Computed values

Task: estimate the HSE result for tetragonal yttrium niobate [#88].
Answer: calculated bandgap energy 5.46 eV
As measured, YNbO4 (C2/c) has an optical gap of 4.4 eV (at an unstated temperature, from Tauc plots of transmittance, on a single crystal).

Q: What does r²SCAN give for NiHfC [#189]?
A: The calculated bandgap energy is 0.00 eV.

Q: What does r²SCAN give for AlPd₂Hf₂Sb [#122]?
A: The calculated bandgap energy is 0.58 eV.

Task: estimate the r2SCAN+U+rVV10 result for NiCs₃Cl₇ [#127].
Answer: calculated bandgap energy 0.86 eV

Task: estimate the HSE result for PaBe₂K₃O₆ [#164].
Answer: calculated bandgap energy 4.48 eV

Q: What does HSE give for Y₄C₇ [#14]?
A: The calculated bandgap energy is 1.18 eV.

Q: What does HSE give for half-Heusler SnAuSc [#216]?
A: The calculated bandgap energy is 0.31 eV.

Q: What does HSE give for U₃K₃GeS₈ [#166]?
A: The calculated bandgap energy is 0.68 eV.